Calculated properties

formula & symmetry & system & method & remark & result & measured \\
\hline
N & P42/mnm & - & r2SCAN+D3(BJ) & - & ΔE relative to R$\bar{3}$c 0.58 meV/atom & - \\
Si3Sn & Fm-3m & - & SevenNet-l3i5 (machine-learned potential) & - & cell volume per atom 18.3 Å³ per atom & - \\
PtNi9 & P-6m2 & spins ferromagnetic & BEEF-vdW & - & DOS within ~0.2 eV of E$_F$ 2.028 states/eV per atom; spin polarisation near the Fermi level -83.65 %; highest spin magnetic moment among all atomic sites 0.696 μB & - \\
bcc V & - & [111] axis strained uniaxially by +1.5% & rSCAN & - & DOS within ~0.2 eV of E$_F$ 1.666 states/eV per atom; avg. Fermi velocity v$_F$ 4.117 10⁵ m/s & - \\
C3 Hf1 Ti1 W2 & Cm & - & PET-OMat-S (machine-learned potential) & - & polycrystalline shear modulus in the Voigt-Reuss-Hill approximation 150.4 GPa; modulus of elasticity (Hill average) 373.5 GPa; Voigt-Reuss-Hill Poisson ratio ν$_{VRH}$ 0.242; polycrystalline longitudinal sound velocity 5.972 km s⁻¹; transverse elastic wave velocity in the polycrystal 3.486 km s⁻¹; Θ$_D$ (elastic) 501.7 K & - \\
As1 Ni6 Ti1 & P4/mmm & - & MACE-MPA-0 (machine-learned potential) & - & minimum optical phonon frequency ω$_{min}$ at the Γ point (imaginary modes negative) 112.4 cm^-1 & - \\
Mg2SnS2Te & I4/mmm & - & r²SCAN & - & E$_f$ -0.91 eV per atom & - \\
C4 Mo1 Nb2 Ta1 & Cm & shear strain of +3.6% between the [100] and [010] directions & GGA-PBEsol & - & DOS within ~0.2 eV of E$_F$ 0.310 states/eV per atom; strain energy 11.94 meV/atom; shearing stress (τ) 9.772 GPa & - \\
Mn1 S2 & R$\bar{3}$m & - & r2SCAN+rVV10 & - & magnetic moment per atom 1.00 μB per atom & - \\
Ba1 Pt1 Sn1 & P2$_1$3 & - & PET-MAD-S 1.6 (machine-learned potential) & - & E$_f$ -0.96 eV per atom & - \\
Cs2 I4 O2 U1 & C2/m & - & HSE & - & computed electronic band gap 2.37 eV & - \\
As7 Ga2 In2 Sc3 & I4mm & - & MACE-MPA-0 (machine-learned potential) & - & cell volume per atom 21.4 Å³ per atom & - \\
Al2 O3 & C2/m & - & r²SCAN & - & effective mass of electrons 0.39 m_0 & - \\
Ag3 Hf5 & P4/mmm & - & PET-OMat-S (machine-learned potential) & - & polycrystalline shear modulus in the Voigt-Reuss-Hill approximation 45.69 GPa; modulus of elasticity (Hill average) 120.2 GPa; second-order elastic constant C$_{11}$ 162.8 GPa; second-order elastic constant C$_{12}$ 65.90 GPa; second-order elastic constant C$_{13}$ 90.49 GPa; second-order elastic constant C$_{33}$ 158.2 GPa & - \\
Al1 Co1 Rh1 & F$\bar{4}$3m & - & SOGGA & - & E$_f$ 0.03 eV per atom & - \\
K1 O3 Ta1 & Pm$\bar{3}$m & biaxially strained by -0.5% in the (110) plane & GGA-PBEsol & - & computed direct gap E$_g$,dir 2.688 eV & unstrained K1 O3 Ta1 (Pm-3m): smallest direct gap 4.15 eV (295 K, spectroscopic ellipsometry) \\
Al1 Ca1 Cu2 & P6$_3$/mmc & - & PET-OMAD-S (machine-learned potential) & - & polycrystalline shear modulus in the Voigt-Reuss-Hill approximation 30.37 GPa; modulus of elasticity (Hill average) 76.50 GPa; second-order elastic constant C$_{11}$ 148.6 GPa; second-order elastic constant C$_{12}$ 49.56 GPa; second-order elastic constant C$_{13}$ 18.90 GPa; second-order elastic constant C$_{33}$ 61.51 GPa & - \\
Al1 Bi2 Ga1 N5 Sc1 & Cm & - & GGA-PBEsol & - & polycrystalline shear modulus in the Voigt-Reuss-Hill approximation 34.57 GPa; modulus of elasticity (Hill average) 94.59 GPa; Voigt-Reuss-Hill Poisson ratio ν$_{VRH}$ 0.368; polycrystalline longitudinal sound velocity 4.813 km s⁻¹; transverse elastic wave velocity in the polycrystal 2.199 km s⁻¹; Θ$_D$ (elastic) 301.7 K & - \\
Al1 C2 Se1 Ti4 & P$\bar{6}$m2 & constrained to the Hf$_4$AlC$_2$Se lattice & GGA-PBEsol & - & DOS within ~0.2 eV of E$_F$ 0.337 states/eV per atom & - \\
As1 Au6 Cd1 & Pmm2 & - & GGA-PBEsol & - & E$_f$ -0.01 eV per atom & - \\
ordered LiMg$_{0.5}$Hg$_{0.5}$N & R3m & - & PET-OMat-S (machine-learned potential) & - & B$_0$ 84 GPa & - \\
Fe2CoNiB4 & Amm2 & - & PET-OMat-S (machine-learned potential) & without LO-TO splitting & maximum zone-center phonon frequency (no LO-TO splitting) 733 cm^-1 & - \\
Br6 Cs1 I1 & C2/m & - & TM & - & computed direct gap E$_g$,dir 1.259 eV & - \\
In1 Si1 Te3 & - & sheet, in-plane ε$_{xx}$ = ε$_{yy}$ = +3% & r²SCAN & - & computed electronic band gap 1.09 eV & - \\
Au2Ni2In2BiSb & Pm & - & PET-OMat-S (machine-learned potential) & without LO-TO splitting & maximum zone-center phonon frequency (no LO-TO splitting) 217 cm^-1 & - \\
LiAlSe2 & Aem2 & - & GGA-PBEsol & - & E$_f$ -1.01 eV per atom & - \\
Cu1 Mg7 O8 & R$\bar{3}$m & - & MACE-MPA-0 (machine-learned potential) & - & E$_f$ -2.54 eV per atom & - \\
BiAsS & Pnma & - & GGA-PBEsol & - & E$_f$ -0.17 eV per atom & - \\
ordered ZrV$_2$MoSi$_{1.5}$Ge$_{0.5}$ & C2 & - & r²SCAN & - & average nearest-neighbor distance at the 15-coordinate V site 2.966 Å & - \\
Hf2 S5 Sn1 Te1 & P3m1 & - & rev-vdW-DF2 & - & DOS within ~0.2 eV of E$_F$ 0.369 states/eV per atom & - \\
B2AsSb & R3m & on the lattice of B2PSb & r²SCAN & - & second-order elastic constant C$_{33}$ 357.1 GPa; second-order elastic constant C$_{44}$ 105.8 GPa; Voigt-Reuss-Hill Poisson ratio ν$_{VRH}$ 0.199; polycrystalline longitudinal sound velocity 7.162 km s⁻¹; transverse elastic wave velocity in the polycrystal 4.392 km s⁻¹; Θ$_D$ (elastic) 587.4 K & - \\
CrZn3Se4 & P-43m & spins ferromagnetic & DFT-LDA & - & magnetic moment per atom 0.50 μB per atom & - \\